Q: What does LDA on rescaled PBEsol geometries give for a (110)-oriented surface of molybdenum in Im-3m, no. 229 (unreconstructed) (remark: not checked against measurements)?
A: The work function is 4.85 eV.
Experiment gives the (110) surface of Mo (Im-3m) a work function of 4.95 eV ((110) face).

Task: estimate the optB88-vdW//rev-vdW-DF2 result for the reaction COOH* → CO* + OH* on Si-terminated Mo3Si(110) (remark: not checked against measurements).
Answer: reaction energy (each species adsorbed separately) -1.19 eV

Task: estimate the r2SCAN+rVV10 result for SiMe3(NHSiMe3) adsorbed on bare α-Al2O3(0001) (coverage 0.73 per nm², intact).
Answer: shortest bond from adsorbate N to surface Al 2.04 Å, largest change in Si-N bond length on adsorption 0.111 Å, largest change in Si-C bond length on adsorption -0.023 Å and largest change in N-H bond length on adsorption 0.018 Å

Q: What does optB88-vdW//r2SCAN+rVV10 give for the reaction O-H* + APTES → O-Si(OEt)2(C3H8N)* + EtOH (APTES = (3-aminopropyl)triethoxysilane) on amorphous SiO2 with 4.1×10¹⁴ OH/cm² (1.45 nm² cell) (remark: not checked against measurements; one patch of a glass that a learned potential made; the slab has a lower form)?
A: The reaction energy (from the separated reactants to the adsorbed products) is -1.48 eV, the reaction energy (from the separated reactants to the separated products) is -1.13 eV, the reaction energy (from the separated reactants to the separated products, with the surface annealed) is -1.31 eV and the desorption energy of the gaseous product is 0.35 eV.